r2SCAN meta-GGA gives Ba4ZrNb9O18 in I4/mmm a root-mean-square Fermi velocity of 4.96 10⁵ m/s, a plasma frequency along a of 3.13 eV, a plasma frequency along b of 3.13 eV and a plasma frequency along c of 0.92 eV. r2SCAN meta-GGA gives Ca2Ni2Zn(0 0 1) surface in Immm (nonmagnetic calculation) a surface energy of 0.76 J/m2. DD-r2SCANH with spin-orbit coupling predicts that Cs5Te3 in I4/m has an excess of the least direct gap over the band gap by DD-r2SCANH of 0.01 eV. r2SCAN meta-GGA predicts that K4MnBr6 in R-3c has a magnetic moment of 0.00 μB/atom. r2SCAN+rVV10 gives Ba5Bi2O2 in Cc a volume of 35.5 Å³/atom. r2SCAN meta-GGA predicts that NdFe4Sb12 in Im-3 has a bulk modulus of 76 GPa. DFT (PBEsol) predicts that Cu2SiS3 in P2_1/c has a mean linear thermal expansion at 300 K in the full quasi-harmonic approximation by PBEsol of 10.3 10⁻⁶/K, a share of the positive part of the expansion at 300 K that modes with a negative Grüneisen parameter cancel, by PBEsol of 6 %, a lowest thermal expansion in any direction at 300 K by PBEsol of 2.8 10⁻⁶/K and a highest thermal expansion in any direction at 300 K by PBEsol of 17.6 10⁻⁶/K. r2SCAN meta-GGA predicts that CaPdIn2 in Cmcm has a bulk modulus of 67 GPa. HSE06 hybrid DFT predicts that Pb3Dy14S24 in C2 (remark: 4f moments left out) has a magnetic moment of 0.00 μB/atom. r2SCAN meta-GGA predicts that DyTaN2 in Pnma (remark: 4f moments left out) has a magnetic moment of 0.00 μB/atom. r2SCAN meta-GGA predicts that LiMgNi2Ga2 in P-3m1 has a formation energy of -0.34 eV/atom. r2SCAN meta-GGA gives Sc4PSe3 in Cmmm a mean ε2 of the transitions between bands from 800 to 2500 nm of 14.2, a mean absorption of a small sphere in water from 700 to 1350 nm of 16.2 μm² per μm³ and a mean absorption of a small sphere in water from 400 to 700 nm of 19.2 μm² per μm³. r2SCAN meta-GGA gives BaTa2O6 (barium metatantalate) in P-31m a magnetic moment of 0.00 μB/atom. DD-RSH-CAM predicts that sillimanite (Al2SiO5) has a computed excess of the least direct gap over the band gap by DD-RSH-CAM of 0.13 eV. Boltzmann equation in r2SCAN predicts that CaAlO(BO3) in Ccc2 has a share of the lattice thermal conductivity that is tunnelling between modes at 300 K by the Boltzmann equation in r2SCAN of 12.76 %, a ratio of the best direction's lattice thermal conductivity to the worst's at 300 K by the Boltzmann equation in r2SCAN of 1.62, a lattice thermal conductivity in its worst direction at 300 K by the Boltzmann equation in r2SCAN of 2.84 W/(m K), a mean width of the phonons, as a share of their frequency, at 300 K by the Boltzmann equation in r2SCAN of 2.13 % and a mean lattice thermal conductivity in r2SCAN at 300 K of 3.72 W/(m K). HSE06 hybrid DFT predicts that Gd2MoO6 in P2_12_12_1 has a computed least direct gap of 4.09 eV and a computed band gap with spin-orbit coupling of 4.04 eV. Measurements on Gd2MoO6 (C2/c) find a band gap of 3.28 eV (powder, absorption edge from reflection spectrum).